Calculated properties

Task: estimate the MGGAC result for LaMn2SiN in Cmcm (+1.5% uniaxial strain parallel to [100]).
Answer: net magnetic moment μ 0.00 μB/atom

Q: What does PBEsol give for FeNiAu2 in P4mm?
A: The net magnetic moment μ is 0.87 μB/atom.

Q: What does r2SCAN+D3(BJ) give for NbMo2Se4Te2 in P-6m2 (+0.8% uniaxial strain parallel to [11-20])?
A: The net magnetic moment μ is 0.10 μB/atom.

Q: What does HSE06+D3(BJ) give for VMoS2Se2 in R3m (-2.4% (0001) biaxial strain)?
A: The net magnetic moment μ is 0.17 μB/atom.

Task: estimate the r²SCAN result for MnPtNi2 in P4/mmm (on the lattice of MnPtPd2).
Answer: net magnetic moment μ 1.47 μB/atom

Q: What does PBEsol give for CoCu4In in F-43m?
A: The net magnetic moment μ is 0.18 μB/atom.

Q: What does LDA (VWN) give for CrNb2CN2 in P-3m1?
A: The net magnetic moment μ is 0.44 μB/atom.

Task: estimate the HSE06 result for CmPt2 in Fd-3m (+0.5% uniaxial strain parallel to [111]).
Answer: net magnetic moment μ 2.37 μB/atom

Task: estimate the LDA result for Hf2CrRh in P4/mmm.
Answer: net magnetic moment μ 0.00 μB/atom

Task: estimate the HSEsol result for CoCu in Pm-3m.
Answer: net magnetic moment μ 1.05 μB/atom

Q: What does r²SCAN give for SmAg2Ge2 in I4/mmm?
A: The net magnetic moment μ is 1.14 μB/atom.

Q: What does r²SCAN give for quaternary Heusler MnFeCoGa in F-43m (+0.75% biaxial strain in the (001) plane)?
A: The net magnetic moment μ is 1.72 μB/atom.
As measured, unstrained MnFeCoGa (F-43m) has a saturation moment per atom of 0.8 μB (5 K, SQUID magnetometry).

Task: estimate the r²SCAN result for Zn7CuO8 in P4/mmm.
Answer: net magnetic moment μ 0.06 μB/atom

Task: estimate the AM05 result for PdCrO4 in Cmmm (parallel spin configuration).
Answer: net magnetic moment μ 0.23 μB/atom

Q: What does LDA give for HfMn2Hg3 in P4/mmm?
A: The net magnetic moment μ is 0.00 μB/atom.

Q: What does r2SCAN+rVV10 give for Cu2GaFeO4 in P-6m2 (+2.25% [1-100]/[0001] shear strain)?
A: The net magnetic moment μ is 0.62 μB/atom.